Calculated properties

Compound	Space group	Case	expt.	Functional	Remark	Result
AlN (aluminum nitride)	Fm3̄m, no. 225	-	AlN (P63mc): Poisson's ratio 0.24 (ceramic, substrate material), longitudinal speed of sound 10500 m/s (ceramic); AlN (wurtzite, P63mc): transverse speed of sound 6333 m/s, or 6.333 km/s, Debye temperature 680 °C	PBEsol+D3	-	Poisson's ratio (Hill average) 0.147; longitudinal speed of sound in a polycrystal 11.96 km/s; transverse speed of sound in a polycrystal 7.695 km/s; elastic Debye temperature 1245 K
ordered Ge₀.₅Si₂.₅N₄	Pm, no. 6	uniaxial [100] strain of +1%	-	GFN1-xTB (tight binding)	-	volume 11.6 Å³ per atom
ordered Ba₀.₅Ca₀.₅TiO₃	P4mm, no. 99	-	-	PBEsol+U	-	volume 12.2 Å³ per atom
CaNiOS	Pmmm, no. 47	-	-	revPBE	-	magnetic moment 0.24 μB per atom
B2 cobalt aluminide	-	-	-	RPBE	-	density of states within about 0.2 eV of the Fermi level 0.434 states/eV per atom; mean Fermi velocity 2.795 10⁵ m/s
PbSnSeTe	R3m, no. 160	(0001) in-plane biaxial strain of -2.4%	-	LDA	-	energy relative to the unstrained cell 8.331 meV/atom; mean in-plane stress, positive in tension -1.988 GPa
titanium palladium platinum silicide (Ti₂PdPtSi₄)	Pm, no. 6	-	-	PBEsol	doubtful	density of states within about 0.2 eV of the Fermi level 0.307 states/eV per atom
Sc₂Ge₂Se₅	P3̄m1, no. 164	-	-	SevenNet-0 (machine-learned potential)	doubtful: it includes the strain energy of another functional's geometry	formation energy -0.98 eV per atom
B2 TiRu	Pm3̄m, no. 221	-	-	PBE	-	density of states within about 0.2 eV of the Fermi level 0.268 states/eV per atom; mean Fermi velocity 6.561 10⁵ m/s; shear modulus (Hill average) 109.0 GPa; Young's modulus (Hill average) 279.7 GPa; elastic constant C11 416.2 GPa; elastic constant C12 115.0 GPa
Ruddlesden-Popper Sr₂ZrO₄	I4/mmm, no. 139	+2.4% equibiaxial strain in (001), other strain components zero	-	RPBE	-	hole mass (harmonic mean over directions) 1.604 m_e; energy relative to the unstrained cell 13.02 meV/atom; mean in-plane stress, positive in tension 5.344 GPa
tetragonal lead titanate	-	-	-	GW (G0W0@PBE)	-	calculated band gap 3.24 eV
TiSi5C6	P3m1	-	-	r2SCAN	-	calculated band gap 1.16 eV
Hg2O	Pn-3m	at 2 GPa	-	RPBE	-	calculated band gap 0.00 eV
MoSeTe	P6̄m2, no. 187	-	-	optB88-vdW	-	formation energy -0.43 eV per atom
Au-Ag-In-Sn compound AuAg₉InSn	P4mm, no. 99	+2% strain along [001], no Poisson relaxation	-	PBE	-	density of states within about 0.4 eV of the Fermi level 0.303 states/eV per atom; energy relative to the unstrained cell 2.881 meV/atom; uniaxial stress, positive in tension 2.046 GPa
NiCdGa4Bi4	C222	at 4.5 GPa	-	PBE	-	volume 23.9 Å³ per atom
yttrium indium aluminum nitride (YInAlN₃)	P3m1, no. 156	-	-	optB88-vdW	-	volume 12.2 Å³ per atom
Cd3MnS4	Pmm2	-	-	PBEsol	-	volume 23.4 Å³ per atom
Ta₃Nb₃CN₅	Cm, no. 8	(001) in-plane biaxial strain of -1.6%	-	PBEsol	-	calculated band gap 0.00 eV
Cd₂CoGe₂O₇	P4̄2₁m, no. 113	-	-	PBE+U	-	lattice constant a 8.197 Å; lattice constant c 5.169 Å
ordered InSb₀.₈As₀.₂	R3m, no. 160	-	-	LDA	-	density of states within about 0.2 eV of the Fermi level 0.036 states/eV per atom
lanthanum praseodymium zinc silicide (LaPrZn₆Si₄)	P6/mmm, no. 191	-	-	PBEsol	doubtful	density of states within about 0.4 eV of the Fermi level 0.909 states/eV per atom
Rh3Si2	P-3m1	+3% biaxial strain in the (10-10) plane	-	MACE-MPA-0 (machine-learned potential)	-	volume 14.6 Å³ per atom
ordered AlP₀.₇₅As₀.₂₅	Pm, no. 6	-	-	PBEsol	-	energy relative to the Amm2 order -0.619 meV/atom
ordered Ga₀.₅Al₀.₅NO₄	C2, no. 5	-	-	SevenNet-0 (machine-learned potential)	-	shear modulus (Hill average) 22.39 GPa; Young's modulus (Hill average) 55.80 GPa
Ru-Pt-Cu-Al compound Ru₂PtCuAl	I4mm, no. 107	-	-	SevenNet-l3i5 (machine-learned potential)	without LO-TO splitting	highest zone-center phonon 363 cm⁻¹
Rh-Ag compound RhAg₄	I4/m, no. 87	-	-	LDA	-	formation energy 0.17 eV per atom
hexagonal cadmium telluride	-	-	CdTe (F-43m): volume 34.01 Å³/atom (diffraction)	PBE	-	volume 36.3 Å³ per atom
Ge3Si3N8	C2	+0.5% uniaxial strain along [100]	-	PBE	-	electron effective mass 0.34 electron masses
ordered CuS₀.₅Se₀.₅	R3m, no. 160	-	-	PBEsol	-	density 5.423 g/cm³; mean distance to the nearest neighbour 2.241 Å; lattice constant a 3.713 Å; lattice constant c 18.32 Å; mean distance from the Cu site to its 4 nearest neighbours 2.283 Å
zinc tin oxide (ZnSnO₂)	-	2D form	-	PBE+D3(BJ)	doubtful	electron affinity 2.10 eV
Co-Pd-In-Bi compound Co₃Pd₃In₂Bi₂	Pmm2, no. 25	(010) in-plane biaxial strain of +1%	-	PBEsol	-	volume 18.0 Å³ per atom